Calculated properties

## BaTiO3 [Amm2]
GGA-PBEsol results
volume: 12.8 Å³/atom
experiment: volume 12.87 Å³/atom (diffraction)

## monoclinic TaVSi4 [P2, #3]
r²SCAN results
volume: 13.5 Å³/atom